First-principles data

GFN1-xTB (tight binding) gives trigonal WMo3S7Se (P3m1) (remark: doubtful: it relaxed to a cell whose proportions differ from the given one's by over 8%) a theoretical minimum vertical band gap of 0.330 eV.
PBEsol predicts that monoclinic MgBiSbSe4 (C2/m) (remark: doubtful: it includes the strain energy of another functional's geometry) has an enthalpy of formation of -0.62 eV per atom.
vdW-DF-C09 gives orthorhombic SnSiO4 (Pmn21) (+1% equibiaxial strain in (001), other strain components zero) a direction-averaged hole mass mh (harmonic mean) of 1.942 m_e, an energy difference ΔE with respect to the unstrained lattice of 3.287 meV atom⁻¹ and an average in-plane normal stress (+ tensile, − compressive) of 5.032 GPa.
MACE-MPA-0 (machine-learned potential) gives rhombohedral perovskite BiAlO3 (starting from the P1 structure) an enthalpy of formation of -2.23 eV per atom.
PET-OMat-S (machine-learned potential) predicts that hexagonal TaP (P-6m2) has an enthalpy of formation of -0.92 eV per atom.
GFN1-xTB (tight binding) gives orthorhombic Ga3AlP2As2 (Pmm2) a V/N of 22.7 Å^3/atom.
PBE predicts that Ta5V5N12 (P321) has a DOS within ~0.4 eV of EF of 0.324 states/eV per atom, a spin polarization near EF of 55.69 % and a largest on-site spin moment of 0.946 μB.
SCAN predicts that orthorhombic TaNbP2 (Imm2) (remark: doubtful: it includes the strain energy of another functional's geometry) has a relative energy E_rel (reference: C2 ordering) of -0.523 meV atom⁻¹.
SevenNet-0 (machine-learned potential) gives monoclinic CoNi3Ge2Si2 (Pm) a lowest q = 0 optical phonon frequency ν_opt (minus sign if imaginary) of 99.06 cm⁻¹.
r2SCAN gives Nb2MoN3 (P-3m1) a density ρ of 8.503 g/cm3, an average nearest-neighbor distance ⟨dNN⟩ of 2.184 angstrom, a lattice parameter along the a axis of 3.113 angstrom, a c-axis lattice parameter of 7.537 angstrom and a mean distance d_avg of the 6 nearest atoms from the Nb site of 2.190 angstrom.
rev-vdW-DF2 gives tetragonal MgCuO2 (P4mm) an enthalpy of formation of -1.52 eV per atom.
In the lab, unstrained BaTiO3 (trigonal, R3m) shows a static permittivity of 500 (173 to 203 K, approximate, below 1e8 Hz). PBE predicts that rhombohedral BaTiO3 ((0001) biaxial strain, ε = -2%) has a static εr of 36.4.
PBE gives monoclinic Ti4GeSi7 (C2) (uniaxial strain ∥ [001]: +2.4%) a maximum distance from Ge to its first-shell neighbors of 2.809 angstrom and a strain averaged over the two transverse directions of -0.369 %.
PBEsol gives Li6CoSb2 (P-62m) a spin polarization near EF of -48.20 % and a largest on-site spin moment of 1.346 μB.
Experimentally, unstrained TiFe2Sn (Fm-3m) has a volume of 13.96 Å³/atom (diffraction). PBE predicts that Heusler TiFe2Sn ((001) biaxial strain, ε = +0.5%) has a V/N of 13.8 Å^3/atom.
PBE+D3 predicts that InAlP2 (P3m1) (-0.5% biaxial strain in the (0001) plane) has an energy difference ΔE with respect to the unstrained lattice of 0.589 meV atom⁻¹ and an average in-plane normal stress (+ tensile, − compressive) of -0.806 GPa.
Measurements on unstrained Te (P3121) find a band gap of 0.34 eV (crystalline Te). HSE06 predicts that trigonal Te (P3121) ((10-10) biaxial strain, ε = -0.5%) has a theoretical minimum vertical band gap of 0.369 eV.
PBE gives orthorhombic Ni2InBi (Pmn21) ((010) biaxial strain, ε = +4.5%) (remark: doubtful) a maximum distance from In to its first-shell neighbors of 2.913 angstrom.
PBEsol gives HfSi2N4 (Pm) (at 10 GPa) a V/N of 11.1 Å^3/atom.
PBEsol gives a nanosheet of ReNbS2Te2 (remark: doubtful) an EA of 3.61 eV.
PBE gives Co6TiSiGe5 (P6mm) (+1.5% uniaxial strain along [0001], other dimensions held) a net spin moment of 0.04 μ_B/atom.
PBEsol predicts that tetragonal Pb3Hf2SnO9 (P4mm) has a density ρ of 9.870 g/cm3, an average nearest-neighbor distance ⟨dNN⟩ of 2.137 angstrom, a lattice parameter along the a axis of 4.103 angstrom, a c-axis lattice parameter of 12.40 angstrom and an average first-shell bond length around the Hf site of 2.059 angstrom.
Experimentally, GeS0.25Se0.75 (alloy, Pnma) has a band gap of 1.27 eV (nanostructure, diffuse reflectance). rev-vdW-DF2 predicts that orthorhombic Ge4SSe3 (Pmm2) (P = 1.5 GPa) has a theoretical band gap of 0.25 eV.
PBEsol predicts that rhombohedral CdCrSe2 (R3m) (+2% strain along the [11-20] axis, no transverse cell relaxation) has a DOS within ~0.2 eV of EF of 0.547 states/eV per atom, a mean carrier speed at the Fermi energy of 2.871 10⁵ m/s, a spin polarization near EF of 100 %, a largest on-site spin moment of 3.595 μB, an energy difference ΔE with respect to the unstrained lattice of 2.209 meV atom⁻¹ and a tension-positive uniaxial stress of 1.404 GPa.